r2SCAN meta-GGA run on barium cadmium oxide (BaCd2O3) in Immm finished: theoretical bandgap = 0.77 eV
HSE06 hybrid DFT run on LiInS2 in Pna21 finished: theoretical bandgap = 3.35 eV; vs measured: band gap 3.6 eV
HSE06 hybrid DFT run on NaNb2O8As in P2_1/c finished: theoretical bandgap = 4.45 eV
r2SCAN meta-GGA run on Lu2BC2 in I4/mmm finished: theoretical bandgap = 0.00 eV
HSE06 hybrid DFT run on SnGeTe2 in Pm finished: theoretical bandgap = 0.25 eV
HSE06 hybrid DFT run on calcium lanthanum ruthenium oxide (Ca2LaRuO6) in Pc finished: theoretical bandgap = 2.85 eV
r2SCAN meta-GGA run on TiWCu in P4/nmm finished: theoretical bandgap = 0.00 eV
HSEsol run on Cu2SiTe3 in Cc finished: theoretical bandgap = 0.98 eV
HSE06 hybrid DFT run on RbScSe2O6 in R-3m finished: theoretical bandgap = 4.88 eV; vs measured: RbScSe2O6 (P63mc): optical gap 4.9 eV (298 K, UV-vis diffuse reflectance)
HSE06 hybrid DFT run on Be2Si2Sb3P in C2 finished: theoretical bandgap = 1.08 eV
DD-r2SCANH run on Al2C3N6 in R-3c finished: theoretical bandgap = 5.47 eV
HSE06 hybrid DFT run on ZnIn2SnP4 in I-42m finished: theoretical bandgap = 1.52 eV
HSE06+D3 run on ThOTe in P4/nmm finished: theoretical bandgap = 0.54 eV; vs measured: optical gap 1.45 eV (at an unstated temperature, by optical absorption, on a single crystal)
HSE06 hybrid DFT run on LiNbO3-type ZnGeO3 in R3c finished: theoretical bandgap = 3.78 eV
HSE06 hybrid DFT run on LaGaOSe2 in Pca21 finished: theoretical bandgap = 2.61 eV
HSE06 hybrid DFT run on PbOHCl in C2/m finished: theoretical bandgap = 3.82 eV
HSE06 hybrid DFT run on rubidium praseodymium oxide (RbPrO2) in R-3m (remark: 4f levels left out) finished: theoretical bandgap = 4.79 eV
HSE06 hybrid DFT run on RbZnAuS2 in Cmme finished: theoretical bandgap = 2.74 eV
HSE06 hybrid DFT run on InGeS3 in R-3 finished: theoretical bandgap = 1.97 eV
HSE06 hybrid DFT run on Ga3SiCN3 in P3m1 finished: theoretical bandgap = 3.52 eV
r2SCAN meta-GGA run on Rb2AuI4 in Cmmm finished: theoretical bandgap = 0.28 eV
DD-r2SCANH with spin-orbit coupling run on cubic spinel Zn2GeO4 in Fd-3m finished: theoretical bandgap = 4.57 eV; vs measured: Zn2GeO4 (R-3): band gap 4.68 eV
G0W0 with spin-orbit coupling run on indium selenide (InSe) in Pnnm finished: theoretical bandgap = 1.35 eV; vs measured: InSe (R3m): band gap 1.22 eV (modulated reflectance at room temperature)
r2SCAN meta-GGA run on chromium titanium nitride (CrTi4N5) in I4/m finished: theoretical bandgap = 0.00 eV